Computed values

CuReO4 [I41cd] by HSE06 (remark: doubtful) → hole effective mass mh* harmonically averaged over directions 7.524 m0
silver aluminum sulfide (AgAlS2) [P3m1, no. 156], ε_[11-20] = -1%, uniaxial by B3PW91 → calculated lowest direct bandgap 3.182 eV [experiment: unstrained AgAlS2 (I-42d): band gap = 3.13 eV (single crystal, room-temperature gap)]